| Crystal | Space group | System | Theory | Remark | Calculated bandgap energy [eV] | experiment |
|---|---|---|---|---|---|---|
| tetragonal perovskite strontium hafnium oxide | - | -2.25% biaxial strain in (001), no Poisson relaxation | HSEsol | - | 5.7 | unstrained SrHfO3 (cubic perovskite, Pm-3m): band gap 6.1 eV |
| ordered Sc₀.₈In₀.₂N | R3̄m | - | PBEsol | - | 0.4 | - |
| AgInTe2 | P-4m2 | +1.2% shear strain between [001] and [110] | MS2 | doubtful: so small a gap may close between the k-points | 0.0 | unstrained AgInTe2 (chalcopyrite, I-42d): band gap 0.95 eV (thermal gap at 0 K) |
| ferroelectric orthorhombic hafnium dioxide | - | - | HSE06@PBE | - | 6.3 | HfO2 (phase not stated): band gap 5.6 eV (approximate, gate dielectric) |
| Ba₂TiSnO₆ | P4/mmm | uniaxial [001] strain of -1.2% | HSEsol | - | 3.2 | - |
| beta-tin(II) fluoride | P2₁2₁2₁ | - | HSE06@PBE | - | 4.3 | - |
| Ba₃In₂O₆ | I4/mmm | biaxially strained by -1.6% in the (100) plane | PBEsol0 | - | 3.0 | unstrained Ba3In2O6 (tetragonal, I4/mmm): band gap 2.8 eV (powder) |
| ε-indium(II) selenide | - | - | optB88-vdW | doubtful: the gap is so narrow that the bands may be crossed or inverted | 0.1 | band gap 1.31 eV (4 K, near-band-edge photoluminescence peak) |
| ScN (scandium mononitride) | P6₃mc | in the GaN lattice | PBEsol | - | 2.7 | unstrained ScN (Fm-3m): band gap 0.9 eV |
| Cu₂AlGaO₄ | P3̄m1 | biaxially strained by -2.4% in the (101̄0) plane | PBE | - | 1.4 | unstrained CuAl0.5Ga0.5O2 (alloy, R-3m): band gap 2.84 eV (optical absorption) |
| Rb₂Ge₂Cl₃Br₃ | P4̄m2 | in the Cs₂Ge₂Cl₃Br₃ lattice | LDA | - | 0.5 | - |
| Pb₂ZrTiO₆ (lead zirconate titanate 50/50) | P4/mmm | in the Ba₂ZrTiO₆ lattice | WC | - | 1.5 | - |
| CuIn₂ | Amm2 | - | MS2 | - | 0.0 | - |
| ordered InTe₀.₅S₀.₅ | Fmmm | uniaxial [001] strain of +1.6% | PBE0 | - | 1.0 | - |
| InCrF₄ | P4̄3m | in the InTiF₄ lattice | LDA+U | - | 0.0 | - |
| ScAlGa₆O₁₂ | P1 | +1.5% biaxial strain in (001), no Poisson relaxation | PBE | - | 2.3 | - |
| Mg₅ZnO₆ | C2/m | biaxially strained by +0.75% in the (010) plane | revPBE+D3(BJ) | - | 3.5 | - |
| Y₂GeSiO₇ | Cm | +1.5% biaxial strain in (010), no Poisson relaxation | LAK | - | 4.8 | - |
| ordered ZnSe₀.₂Te₀.₈ | Imm2 | - | PBE | - | 1.0 | - |
| wurtzite boron nitride | - | - | GLLB-SC | - | 7.7 | BN (hexagonal, P63/mmc): band gap 5.9 eV (direct) |
| BeS (beryllium sulphide) | P4₂/mnm | - | HSE06@PBE | - | 4.3 | BeS (F-43m): band gap 5.5 eV |
| Rb₂PtF₆ (rubidium hexafluoroplatinate(IV)) | P3̄m1 | +0.75% shear, axes [112̄0] and [11̄00] | PBE0@PBE | - | 5.5 | - |
| CuAu-type Ga₀.₅In₀.₅As | - | +1% biaxial strain in (001), no Poisson relaxation | PBEsol | - | 0.0 | Ga0.5In0.5As (alloy, F-43m): band gap 0.72 eV (polycrystal, 300 K, direct, n = 5e16 to 2.5e18 cm-3, photoconductivity) |
| HfNBr | Pmmn | - | PBE0@PBE | - | 4.0 | - |
| c-boron monophosphide | - | biaxially strained by +1.5% in the (001) plane | GW (G₀W₀@PBEsol) | - | 1.6 | unstrained BP (zincblende, F-43m): band gap 2.1 eV (300 K) |
| RbAgI₂ | P3̄m1 | - | HSE06+D3(BJ) | - | 3.4 | - |
| Ce2ZrO6 | P-3m1 | +0.8% biaxial strain in the (0001) plane | revPBE | - | 1.8 | - |
| PdPt₂NiSi₄ | Pm | +4.5% shear, axes [001] and [100] | optB88-vdW | - | 0.0 | - |
| YSc₂GaN₄ | P4/mmm | biaxially strained by +1.5% in the (001) plane | PBE | - | 0.3 | - |
| W₃ZrS₄Se₄ | P6̄m2 | - | optB88-vdW | - | 0.0 | - |
| HfNbSe₄ | - | freestanding sheet | SCAN | - | 0.0 | - |
| ordered MoS₁.₅Se₀.₅ | P3m1 | uniaxial [11̄00] strain of +3% | GW (G₀W₀@LDA) | doubtful | 1.1 | MoS1.5Se0.5 (alloy, P63/mmc): optical gap 1.79 eV (1 layer, photoluminescence) |